When the Sr2Ge3(101) surface (space group Cmcm) is calculated with r²SCAN, the work function is 3.24 eV.
We ran r2SCAN+rVV10 on the Ta3Ni7(010) surface (space group P-1) (no spin) and found that its surface energy is 3.19 J/m².
When CaGa2Te4 (space group Cccm) is calculated with r2SCAN+rVV10, the density is 5.26 g/cm³, the energy above competing phases is 22 meV/atom and the cohesive energy is 3.42 eV/atom.
We ran r2SCAN+rVV10 on the La3ZrSb5(10-10) surface (space group P63/mcm) and found that its surface energy is 0.76 J/m².
When Ba4ZrO6 (space group R-3c) is calculated with r²SCAN, the lattice thermal conductivity along a at 300 K by the Boltzmann equation in r2SCAN is 1.76 W/(m K), the lattice thermal conductivity along b at 300 K by the Boltzmann equation in r2SCAN is 1.76 W/(m K), the lattice thermal conductivity along c at 300 K by the Boltzmann equation in r2SCAN is 2.69 W/(m K), the free path beyond which half of the heat is carried at 300 K by the Boltzmann equation in r2SCAN is 12.2 nm, the mean lattice thermal conductivity with one isotope of each element at 300 K by the Boltzmann equation in r2SCAN is 2.07 W/(m K) and the share of the heat-carrying phonons' scattering that is by four-phonon collisions at 300 K by the Boltzmann equation in r2SCAN is 10.0 %.
When Cu2MgSiTe4 (space group I-42m) is calculated with HSEsol, the calculated least direct gap is 1.70 eV, the density is 5.27 g/cm³ and the energy above competing phases is -2 meV/atom.
When HgCd2S3 (space group Cmc21) is calculated with r2SCAN+rVV10, the density is 5.72 g/cm³, the energy above competing phases is 17 meV/atom and the cohesive energy is 2.69 eV/atom.
We ran HSE06 on In4AsP3 (space group I-42m) and found that its calculated band gap is 1.16 eV.
When monoclinic ZnWO4 (gap: HSE06, wavelength: 589, thickness: 500) is calculated with r2SCAN with independent particles and HSE06's gap, the spread of the onset of absorption between polarisations is 0.24 eV, the absorption coefficient at 589 nm is 0.00 per μm, the limiting solar efficiency of a film 500 nm thick is 0.0 %, the electronic permittivity by independent particles is 4.88 and the Abbe number is 26.4.
When FeSi2 (space group Fm-3m) is calculated with r²SCAN, the volume is 12.9 Å³ per atom. Experiment gives FeSi2 (P4/mmm) a volume of 12.88 Å³/atom (diffraction).
When Ag4GeO4 (space group P42/n) is calculated with r²SCAN, the formation energy is -0.72 eV per atom.
When KC2O2N5 (space group P21/c) (window: 50 200) is calculated with r²SCAN, the strongest infrared line between 50 and 200 cm⁻¹ is 147 cm⁻¹, the strength of the strongest infrared line between 50 and 200 cm⁻¹ is 66 km/mol per formula unit, the strength per volume of all the infrared lines between 50 and 200 cm⁻¹ is 1.37 km/mol per Å³, the share of the strongest infrared line between 50 and 200 cm⁻¹ in the strength of all is 2 % and the highest vibration at Γ, without the longitudinal shift is 1642 cm⁻¹.
When ScNi2B2C (space group I4/mmm) is calculated with r²SCAN, the mean ε2 of the transitions between bands from 800 to 2500 nm is 19.1, the mean absorption of a small sphere in water from 700 to 1350 nm is 5.45 μm² per μm³ and the mean absorption of a small sphere in water from 400 to 700 nm is 16.9 μm² per μm³.
When zinc blende CdS is calculated with r²SCAN, the calculated Kane energy of the transition across the least direct gap is 8.55 eV.
We ran r²SCAN on BaSn3O4 (space group R3m) and found that its formation energy is -1.70 eV per atom.
We ran r2SCAN+rVV10 on Na2SeO4 (space group P21/c) and found that its formation energy is -1.30 eV per atom. Measurements on Na2SeO4 (orthorhombic, Fddd) find a formation enthalpy of -1080 kJ/mol (298 K).
When La3ZnSi3 (space group Imm2) is calculated with r²SCAN, the shear modulus is 49 GPa and the Young's modulus is 119 GPa.
When Sr2Ag3 (space group Cmcm) is calculated with phonons alone in r2SCAN, at 300 K, the mean free path of electrons at 300 K in r2SCAN, with any correction for spin-orbit coupling is 12.6 nm and the phonon-limited resistivity at 300 K is 16.46 μΩ cm.
We ran r2SCANh on LaZrSbO6 (space group Pna21) and found that its volume is 13.4 Å³ per atom.
When Sc3AsTe3 (space group Pm-3m) is calculated with r2SCAN+rVV10, the volume is 26.4 Å³ per atom.
When YAl7N8 (space group Cm) is calculated with r²SCAN, the lattice thermal conductivity in its best direction at 300 K by the Boltzmann equation in r2SCAN is 42.92 W/(m K).
We ran r²SCAN on Ni2TiAl (space group Fm-3m) and found that its density is 6.39 g/cm³, its cohesive energy is 5.03 eV/atom and its states at Fermi level is 0.831 per eV per atom. In the lab, Ni2TiAl (Fm-3m) shows a density of 6.38 g/cm³ (DO3).
We ran an index that was given by hand on WMo2NiB3 (space group Cmcm) (gap: HSE06) (remark: with an index that was given by hand) and found that its mask's difference in best focus between two pitches is 10.2 nm, its thickness for an optical density of 3 at 193 nm is 45 nm, its contrast of the mask's dense lines is 92.7 %, its film's refractive index n at 193 nm is 1.40 and its film's extinction coefficient k at 193 nm is 2.42.
When NaCaP (space group F-43m) is calculated with r2SCAN0, the electronic permittivity is 4.96, the lowest optical vibration at Γ is 204 cm⁻¹ and the highest vibration at Γ, with the longitudinal shift is 319 cm⁻¹.
When the (001) surface of Sc2Mg2Co (space group I4/mmm) is calculated with r2SCAN+rVV10, the work function is 3.21 eV.
When YAlCO (space group P63mc) is calculated with r²SCAN, the net magnetic moment is 0.00 μB per atom.
When LuMoO4 (space group P2/c) is calculated with HSE06, the largest atomic moment is 0.46 μB, the magnetisation is 0.00 T and the lead of parallel spins over the best other order is -8 meV per magnetic atom.
When Y3Co8Sn4 (space group P63mc) is calculated with r²SCAN (remark: the magnetic order is undecided), the largest atomic moment is 1.98 μB, the magnetisation is 0.00 T and the size of the spin polarisation at Fermi level is 0.00 %. In the lab, Y3Co8Sn4 (P63mc) shows a saturation moment per atom of 0.1693 μB (polycrystal, 2 K, isothermal magnetisation).
We ran r²SCAN on melilite-type Y2Be2SiO7 and found that its formation energy is -3.45 eV per atom.
We ran r2SCAN+DMFT at 600 K with a fixed double counting on NdThCo4 (space group R3m) (double counting: fixed, bands: r2scan, kelvin: 600, wavelength: 5000) (remark: 4f levels left out) and found that its paramagnet's gap in DMFT's optics is 0.0 eV, its reflectance at 5000 nm by DMFT is 82 %, its absorption coefficient at 5000 nm by DMFT is 24.6 per μm, its weight of the conductivity under 0.5 eV by DMFT, as a share of the bands' is 104 %, its solar absorptance of a flat surface by DMFT is 36.1 % and its daylight transmittance of a metal's 10 nm film by DMFT is 15 %.
When Mg2RuH6 (space group Fm-3m) is calculated with r2SCAN+rVV10, the calculated band gap is 3.49 eV.
When SrSCl (space group C2/m) is calculated with r2SCAN+U, the formation energy is -2.14 eV per atom.